Calculated properties

* ordered Sn₀.₂₅Ge₀.₁₂₅Si₀.₆₂₅ (P3m1, trigonal): GGA-PBEsol average volume per atom 23.6 Å³/atom
* α-bismuth triborate (C2, monoclinic): GGA-PBEsol average volume per atom 12.0 Å³/atom; vs experiment: volume = 11.13 Å³/atom (diffraction)
* PdSb2 (C2/c): r²SCAN average volume per atom 26.0 Å³/atom; vs experiment: PdSb2 (Pa-3): volume = 22.45 Å³/atom (diffraction)
* B2 MgAg: BLYP average volume per atom 19.0 Å³/atom; vs experiment: volume = 16.85 Å³/atom (diffraction)
* zinc oxide (P4₂/mnm, tetragonal): r²SCAN average volume per atom 12.3 Å³/atom; vs experiment: ZnO (P63mc): volume = 11.90 Å³/atom (293 K, diffraction)
* InGaAl₂Se₆ (R3, rhombohedral), +2% uniaxial strain along [11-20]: PET-MAD-S 1.6 (machine-learned potential) average volume per atom 22.2 Å³/atom
* ordered CrSe₀.₂₅Te₀.₇₅ (P4mm, tetragonal): PBE+D3(BJ) average volume per atom 20.3 Å³/atom
* GaYN2 (P3m1): GGA-PBE average volume per atom 15.1 Å³/atom
* Sn₄S₂SeTe (I4̄m2, tetragonal): MACE-MPA-0 (machine-learned potential) average volume per atom 27.8 Å³/atom
* ordered PtTe₀.₅Se₁.₅ (P2/m, monoclinic), -1% biaxial strain in the (001) plane: r2SCAN+D3(BJ) average volume per atom 22.0 Å³/atom
* PdNiGe₂ (P2₁/m, monoclinic), -1.5% biaxial strain in the (001) plane: SevenNet-l3i5 (machine-learned potential) average volume per atom 15.2 Å³/atom
* PbBeS₂ (P3m1, trigonal): GGA-PBEsol average volume per atom 21.9 Å³/atom
* Ca2ZrTiO6 (P4/mmm), at 3 GPa: GGA-PBE average volume per atom 12.8 Å³/atom
* ordered HgTe₀.₂₅Se₀.₇₅ (P4̄3m, cubic): GGA-PBEsol average volume per atom 30.4 Å³/atom
* B2 TiCu (Pm-3m): MS2 average volume per atom 14.2 Å³/atom; vs experiment: TiCu (P4/mmm): volume = 14.08 Å³/atom (diffraction)
* ordered WS₀.₅Se₁.₅ (P3m1, trigonal): rev-vdW-DF2 average volume per atom 20.2 Å³/atom